DFT results

Formula; Space group; Functional; Result; observed
chalcopyrite zinc silicon phosphide; I-42d; hybrid DFT (HSE06); calculated electronic band gap 1.98 eV; band gap 2.07 eV (experimental pseudodirect gap quoted from Landolt-Börnstein)
Re8Al7Si9; P4mm; DFT (r2SCAN); "shear modulus G 170 GPa; Young's modulus 409 GPa"; -